{"compound": "rock salt SnS", "space_group": "Fm-3m, no. 225", "method": "PBEsol", "average volume per atom [Å³/atom]": 23.6, "measured": "volume = 24.39 Å³/atom (diffraction)"}
{"compound": "AlGaAsSb", "space_group": "R3m, no. 160", "method": "PBE", "average volume per atom [Å³/atom]": 27.0}
{"compound": "CuPt-ordered In2PAs", "space_group": "R3m", "method": "PET-OMAD-S (machine-learned potential)", "average volume per atom [Å³/atom]": 26.8}
{"compound": "CdV3N", "space_group": "Pm-3m, no. 221", "method": "SevenNet-0 (machine-learned potential)", "average volume per atom [Å³/atom]": 12.7}
{"compound": "Ti2La2O7 pyrochlore", "system": "uniaxial [110] strain of +0.5%", "method": "r2SCAN", "average volume per atom [Å³/atom]": 12.9, "measured": "unstrained Ti2La2O7 (P21): volume = 12.65 Å³/atom (diffraction)"}
{"compound": "Ni3CoB2", "space_group": "Fmm2, no. 42", "system": "(001) biaxial strain, ε = +0.75%", "method": "PBE", "average volume per atom [Å³/atom]": 8.8}
{"compound": "NiCo2Fe3", "space_group": "Cmmm, no. 65", "method": "PBEsol", "average volume per atom [Å³/atom]": 10.9}
{"compound": "strontiofluorite (SrF2)", "method": "PBE", "average volume per atom [Å³/atom]": 16.7, "measured": "volume = 15.54 Å³/atom (diffraction)"}
{"compound": "TlKTeCl6", "space_group": "P4_2/mmc, no. 131", "method": "LDA", "average volume per atom [Å³/atom]": 25.9}
{"compound": "CdMgSiGeO6", "space_group": "R3, no. 146", "method": "PBE", "average volume per atom [Å³/atom]": 10.4}
{"compound": "In5Al3N8", "space_group": "P3m1", "method": "PET-MAD-S 1.6 (machine-learned potential)", "average volume per atom [Å³/atom]": 13.5}
{"compound": "CuAu-I-type MnPt", "system": "(110) biaxial strain, ε = +0.5%", "method": "PBEsol", "remark": "not the ground state", "average volume per atom [Å³/atom]": 14.5, "measured": "unstrained MnPt (P4/mmm): volume = 13.79 Å³/atom (diffraction)"}